Simulation summary

Task: estimate the RPBE+D3 result for Bi2SSeTe [R3m].
Answer: mean electron effective mass 0.14 electron masses

When Si (Fd-3m) is measured, the volume is 20.02 Å³/atom (diffraction).
Task: estimate the GFN1-xTB (tight binding) result for Si (silicon) [Cmcm].
Answer: volume 22.0 Å³ per atom

Q: What does WC give for a (0 1 0) slab of AuCuSn2 [Pnnm] (14.4 Å slab)?
A: The density of states within about 0.2 eV of the Fermi level is 0.424 states/eV per atom.

Task: estimate the DFT (LDA) result for a sheet of BiSbS3 [R3m] (3 layers) (remark: doubtful).
Answer: electron affinity 5.54 eV